{"formula": "Rh1 S1 Sb1", "sg": "Pmn2_1", "case": "+1.5% uniaxial strain along [100], other dimensions held", "xc": "DFT-HSE06", "calculated band-gap energy [eV]": 0.63}
{"formula": "N8 Nb5 Ta3", "sg": "P-6m2", "case": "P-6m2 order with 6% unlike pairs", "xc": "DFT-r2SCAN", "calculated band-gap energy [eV]": 0.00}
{"formula": "Hg1 Te5 Zn4", "sg": "R3m", "xc": "DFT (LDA)", "calculated band-gap energy [eV]": 0.29}
{"formula": "Ni2P", "sg": "I4/mcm", "case": "on the lattice of Ni2B", "xc": "BLYP", "calculated band-gap energy [eV]": 0.00, "lab value": "unstrained Ni2P (P-62m): band gap 0 eV (metallic, no gap)"}
{"formula": "scheelite scandium vanadate", "case": "-2.4% uniaxial strain along [110]", "xc": "DSH", "calculated band-gap energy [eV]": 4.76, "lab value": "unstrained ScVO4 (I41/amd): optical gap 3.49 eV (77 K, lowest band of the luminescence excitation spectrum)"}
{"formula": "As1 Li2 S4 Tl1", "sg": "I-42m", "case": "+1.5% biaxial strain in the (100) plane, other dimensions held", "xc": "DD-r²SCANH", "calculated band-gap energy [eV]": 2.86}
{"formula": "NbAs2", "sg": "Pa-3", "xc": "revTPSS", "calculated band-gap energy [eV]": 0.00, "lab value": "NbAs2 (C2/m): band gap 0 eV (a metal, no gap)"}
{"formula": "Si3 Sn4", "sg": "R3m", "case": "+2% biaxial strain in the (0001) plane, other dimensions held", "xc": "DFT-PBEsol", "calculated band-gap energy [eV]": 0.00}
{"formula": "Al2 Co1 Mn1 Pt2 Ti2", "sg": "C2", "xc": "DFT-HSE06", "remark": "not the ground state", "calculated band-gap energy [eV]": 0.00}
{"formula": "Ba2 La1 Nb1 O6", "sg": "C2/m", "xc": "DD-r²SCANH", "calculated band-gap energy [eV]": 5.26}
{"formula": "Co4 Fe4 Ge3 Si1", "sg": "Cc", "xc": "DFT-HSE06", "calculated band-gap energy [eV]": 0.00}
{"formula": "M'-type lutetium tantalate", "case": "-2% biaxial strain in the (100) plane", "xc": "DFT-HSE06", "calculated band-gap energy [eV]": 5.59}
{"formula": "Ge1 Sb3", "sg": "R-3m", "case": "on the lattice of SnSb3", "xc": "DFT-PBEsol", "calculated band-gap energy [eV]": 0.00}
{"formula": "C14H12N2O4", "sg": "P-1", "xc": "HSE06+D3", "remark": "doubtful: the cell may not be fully relaxed", "calculated band-gap energy [eV]": 4.20}
{"formula": "Sn5SSe3Te", "sg": "I4mm", "case": "+2% uniaxial strain along [001]", "xc": "DFT-HSE06", "calculated band-gap energy [eV]": 0.26}
{"formula": "B2 IrAl", "sg": "Pm-3m", "case": "+2% uniaxial strain along [110]", "xc": "DFT-HSE06", "calculated band-gap energy [eV]": 0.00}
{"formula": "Al2 Cu4 Ga1 In1 S8", "sg": "Amm2", "case": "-2% uniaxial strain along [100]", "xc": "DFT-PBEsol", "calculated band-gap energy [eV]": 0.67}
{"formula": "PtF2 (platinum difluoride)", "sg": "Pa-3", "xc": "DFT-HSE06", "calculated band-gap energy [eV]": 0.00}
{"formula": "ZrNb2Ti3Ge2Si", "sg": "Amm2", "xc": "rSCAN", "calculated band-gap energy [eV]": 0.00}
{"formula": "C1 Mn4", "sg": "Pm-3m", "case": "on the lattice of Mn4N", "xc": "DFT-r2SCAN", "calculated band-gap energy [eV]": 0.00}
{"formula": "Nb1 S8 Sn2 Ti1", "sg": "P2/m", "xc": "BEEF-vdW", "calculated band-gap energy [eV]": 0.00}
{"formula": "Bi1 C3 Lu1 N6", "sg": "R3", "xc": "WC", "calculated band-gap energy [eV]": 2.86}
{"formula": "Ge2 Li1 P3", "sg": "Imm2", "xc": "DFT-HSE06", "calculated band-gap energy [eV]": 0.87}
{"formula": "In2 Ir1", "sg": "Fddd", "case": "-0.75% uniaxial strain along [100]", "xc": "DFT-r2SCAN", "calculated band-gap energy [eV]": 0.00}